Calculated properties

Within r²SCAN+U, rubidium neptunium hafnium oxide (Rb₂Np₃HfO₁₂) (R3̄m) is found to have a magnitude of m_s(Np) with SOC of 0.95 μ_B.
orthorhombic MoGe₂ was studied in r2SCAN, where its solar energy absorption of an opaque layer equals 54 %, its luminous transmittance T_lum for a 10 nm thin film equals 21 %, its bandwidth of hyperbolic dispersion equals 0.00 eV and its average interband contribution to Im(ε) in the 800–2500 nm range equals 8.4.
copper chromium hafnium sulfide (CuCrHfS₄) (Imma) was studied in r2SCAN, where its effective mass of electrons equals 0.36 m0.
barium nickel neptunium selenide (BaNiNpSe₃) (Cmcm) was studied in r²SCAN+rVV10, where its centroid of the occupied Np 5f PDOS (E_F = 0) equals -0.95 eV, its number of electrons in occupied 4p states per Se atom equals 4.8 and its centroid of the occupied Se 4p PDOS (E_F = 0) equals -3.62 eV.
monoclinic libethenite (Cu₂(PO₄)(OH)) was studied in r2SCAN, where its hole eff. mass (c direction) equals 4.2 m0, its b-axis hole effective mass equals 8.0 m0 and its m_h* normal to the bc plane equals 12 m0.
Within r2SCAN, Nd4Cu(TeO3)5Cl3 (C2) is found to have an E(VB) − E(VB−1) of 0.00 eV.
Within r2SCAN, B5 Cu1 Lu1 O10 (Ibam) is found to have a mean atomic volume of 9.7 Å³ per atom. As measured, B5 Cu1 Lu1 O10 (Iba2) has a volume of 9.70 Å³/atom (diffraction).
Within r2SCAN, the Fe-Pd-Sn compound Fe₂Pd₈Sn (C2/m) is found to have a formation energy of -0.26 eV per atom.
Within r2SCAN, Cu2 P1 S3 (Imm2) is found to have a number of electrons in occupied 3d states per Cu atom of 9.8, a centroid of the occupied Cu 3d PDOS (E_F = 0) of -1.94 eV, a number of electrons in occupied 3p states per P atom of 2.9, a number of electrons in occupied 3p states per S atom of 4.6 and a centroid of the occupied S 3p PDOS (E_F = 0) of -4.54 eV.
the K-Pb compound K₅Pb₂₄ (I4̄3m) was studied in r2SCAN, where its Fermi-level density of states g(E_F) in the presence of SOC equals 0.25 per eV per atom.
Within r2SCAN, the Hf-Ru-Zn compound Hf₅Ru₆Zn (Immm) is found to have an interband ε_2 at 0.5 eV of 45, an interband ε_2 at 0.75 eV of 24, an interband ε_2 at 1 eV of 18, an interband ε_2 at 1.25 eV of 16, an interband ε_2 at 1.5 eV of 19 and an interband ε_2 at 2 eV of 20.
Within r²SCAN+rVV10, indium gallium zirconium bromide (InGaZrBr₆) (P3̄1c) is found to have a number of electrons in occupied 5s states per In atom of 1.9, an occupied In 5s band center relative to the valence band maximum of -2.58 eV, a number of electrons in occupied 5p states per In atom of 0.8, a number of electrons in occupied 4s states per Ga atom of 1.9, an occupied Ga 4s band center relative to the valence band maximum of -3.20 eV and a number of electrons in occupied 4p states per Ga atom of 1.0.
scandium telluride (Sc₂Te₃) (R3̄) was studied in r²SCAN+rVV10, where its ratio of bulk modulus to shear modulus equals 1.49, its longitudinal speed of sound equals 3.90 km s⁻¹, its transverse elastic wave velocity v_t equals 2.32 km s⁻¹, its v_m equals 2.57 km s⁻¹, its θ_Debye equals 246 K and its theoretical minimum κ_L equals 0.49 W/mK.
Within r2SCAN, the V-Pd-Pt compound V₂Pd₆Pt (C2/m) is found to have an average QTAIM atomic volume of V of 10.0 Å^3, an average QTAIM atomic volume of Pd of 15.7 Å^3 and an average QTAIM atomic volume of Pt of 17.7 Å^3.
Within r²SCAN shifted to the HSE06 gap, magnesium cadmium fluoride (MgCd₂F₆) (P4₂/mnm) is found to have a n_⊥c (λ = 589 nm) of 1.48 and a refractive index for 589 nm light polarised parallel to the c-axis of 1.51.
Within r2SCAN, NiRhZnAl (F-43m) is found to have a stiffness matrix element C11 of 199 GPa, a stiffness matrix element C12 of 185 GPa and a stiffness matrix element C44 of 112 GPa.
Within r2SCAN, BaIn3 (Cmcm) is found to have an average QTAIM atomic volume of Ba of 29.1 Å^3 and an average QTAIM atomic volume of In of 31.6 Å^3.
F3 O1 V1 (Cm) was studied in r²SCAN+rVV10, where its ratio of bulk modulus to shear modulus equals 1.04, its longitudinal speed of sound equals 3.91 km s⁻¹, its transverse elastic wave velocity v_t equals 2.54 km s⁻¹, its v_m equals 2.78 km s⁻¹, its θ_Debye equals 361 K and its theoretical minimum κ_L equals 0.95 W/mK.
the Ca-La-Sn compound Ca₂LaSn (P4/mmm) was studied in r2SCAN, where its CIE L* equals 75, its CIELAB a* equals -4, its b* value equals 2 and its C* equals 4.
strontium rhodium antimonide (SrRh₄Sb₁₂) (Im3̄) was studied in r2SCAN, where its optical absorption per unit volume of a small spherical particle in water between 400 and 700 nm equals 8.3 μm²/μm³ and its optical absorption per unit volume of a small spherical particle in water between 700 and 1350 nm equals 2.5 μm²/μm³.
Ca1 Fe1 O8 P2 Sr1 (P1̄) was studied in r²SCAN+U, where its stiffness matrix element C44 equals 42.7 GPa, its stiffness matrix element C55 equals 41.6 GPa, its stiffness matrix element C66 equals 28.8 GPa, its stiffness matrix element C14 equals 8.0 GPa, its stiffness matrix element C15 equals 13.5 GPa and its stiffness matrix element C16 equals 6.1 GPa.
Na2LiInI6 (R3) was studied in r²SCAN+rVV10, where its zz component of the Li electric-field-gradient tensor in its principal axis system equals 0.009 ×10²¹ V/m², its asymmetry parameter η of the Li EFG tensor equals 0.00, its magnitude of the Li quadrupole coupling constant equals 0.0085 MHz, its highest nuclear quadrupole resonance frequency of lithium equals 0.0042 MHz, its zz component of the In electric-field-gradient tensor in its principal axis system equals -0.35 ×10²¹ V/m² and its asymmetry parameter η of the In EFG tensor equals 0.00.
Within HSE06, ordered Cs₀.₅Rb₀.₅GdO₂ (P6̄m2) is found to have a theoretical bandgap of 4.44 eV.
copper indium germanide (Cu₅InGe) (P4/mmm) was studied in r2SCAN, where its orbital-resolved DOS at E_F for Cu 3d (eV⁻¹ per Cu atom) equals 0.11, its orbital-resolved DOS at E_F for In 5s (eV⁻¹ per In atom) equals 0.094, its orbital-resolved DOS at E_F for In 5p (eV⁻¹ per In atom) equals 0.53, its orbital-resolved DOS at E_F for Ge 4s (eV⁻¹ per Ge atom) equals 0.058 and its orbital-resolved DOS at E_F for Ge 4p (eV⁻¹ per Ge atom) equals 0.50.